First-principles data

Crystal; Space group; Case; Method; Remark; top zone-centre optical mode [cm-1]; measured
HgTe; F-43m; -; PBE; without LO-TO splitting; 98; HgTe (zinc blende, F-43m): highest zone-centre phonon 116 cm⁻¹ (film, 1.5 K, resonant Raman scattering)
Al4TeSe2S; -; free-standing 2D crystal, uniaxial strain of +1% in the sheet plane, transverse to the shortest primitive vector; PET-OMAD-S+D3(BJ) (machine-learned potential); without LO-TO splitting; 453; -
Pd3Al; Pm-3m; -; PET-OMat-S (machine-learned potential); without LO-TO splitting; 225; -
Bi3GaO6; R3; -; MACE-MPA-0+D3(BJ) (machine-learned potential); without LO-TO splitting; 564; -
elpasolite K2NaFeF6; -; -; MACE-MPA-0 (machine-learned potential); without LO-TO splitting; 474; -
Ag2S; Fm-3m; -; rSCAN; without LO-TO splitting; 76; -
ordered NaMg0.5Cd0.5; P6_3/mmc; +4.5% [1-100] uniaxial strain; LDA; without LO-TO splitting; 200; -
Ba2ZrSnO6; P4/mmm; -; MACE-MPA-0 (machine-learned potential); without LO-TO splitting; 662; -
orthorhombic Mo2C; -; under 7.5 GPa; LDA; without LO-TO splitting; 745; -
Ga2AlAs3; Imm2; +2% (001) biaxial strain; PET-OMAD-S+D3(BJ) (machine-learned potential); without LO-TO splitting; 350; -
AgO4I; I-42m; +1% (001) biaxial strain; PBE+D3(BJ); without LO-TO splitting; 764; -
Ag2ZnSiSe4; I-4; -; PET-OMat-S (machine-learned potential); without LO-TO splitting; 374; -
Al2CS; R3m; -; PBE; without LO-TO splitting; 719; -
Cr3Co3Bi2; P-6m2; -; MACE-MPA-0 (machine-learned potential); without LO-TO splitting; 260; -
MoSSe; -; sheet; MACE-MPA-0 (machine-learned potential); without LO-TO splitting; 410; -
Li2PbNAs; P4/mmm; -0.5% biaxial strain in the (001) plane; MACE-MPA-0 (machine-learned potential); without LO-TO splitting; 503; -